formula, space group, method, result, expt.
RbCsI2, "R-3m, no. 166", HSE06, calculated direct gap E_g^dir 4.94 eV, -
scheelite-type NaTcO4, I41/a, PBE, calculated direct gap E_g^dir 2.99 eV, -
LuNa3O3, "P6_3/mmc, no. 194", r²SCAN, calculated direct gap E_g^dir 1.61 eV, -
BiLi3O3, "R-3, no. 148", HSE06, calculated direct gap E_g^dir 4.36 eV, -
ThCdLa2O6, "R-3m, no. 166", HSE06, calculated direct gap E_g^dir 3.34 eV; mass per unit volume 6.85 g cm⁻³; decomposition energy ΔE_d (compound minus competing phases) 65 meV/atom, -
Rb2CuRhBr6, I4/m, HSEsol, calculated direct gap E_g^dir 1.88 eV; mass per unit volume 5.00 g cm⁻³; decomposition energy ΔE_d (compound minus competing phases) 59 meV/atom, -
LiIrO3, C2/m, r²SCAN, calculated direct gap E_g^dir 0.49 eV, -
Be2KH5, "P321, no. 150", HSE06, calculated direct gap E_g^dir 6.89 eV, -
Ag2TeI4, "P4_2/mnm, no. 136", HSE06, calculated direct gap E_g^dir 2.04 eV, -
Be2BaN2, "I4/mcm, no. 140", r2SCAN+rVV10, calculated direct gap E_g^dir 1.63 eV, -
MnSrGe, "P4/nmm, no. 129", r²SCAN, calculated direct gap E_g^dir 0.13 eV, -
In2ThF6, P1, HSE06, calculated direct gap E_g^dir 3.20 eV; mass per unit volume 5.38 g cm⁻³, -
spinel CdLu2S4, -, r²SCAN, calculated direct gap E_g^dir 1.56 eV, "band gap = 2.5 eV (powder, 300 K, optical)"
hexagonal LaBr3, P63/m, HSE06, calculated direct gap E_g^dir 4.64 eV, band gap = 5.9 eV
Sr3Lu4O9, C2/m, HSE06, calculated direct gap E_g^dir 4.91 eV; mass per unit volume 7.87 g cm⁻³; decomposition energy ΔE_d (compound minus competing phases) 46 meV/atom, -
Al2LiNaTe4, "I-4, no. 82", HSE06, calculated direct gap E_g^dir 3.29 eV; mass per unit volume 3.82 g cm⁻³; decomposition energy ΔE_d (compound minus competing phases) 15 meV/atom, -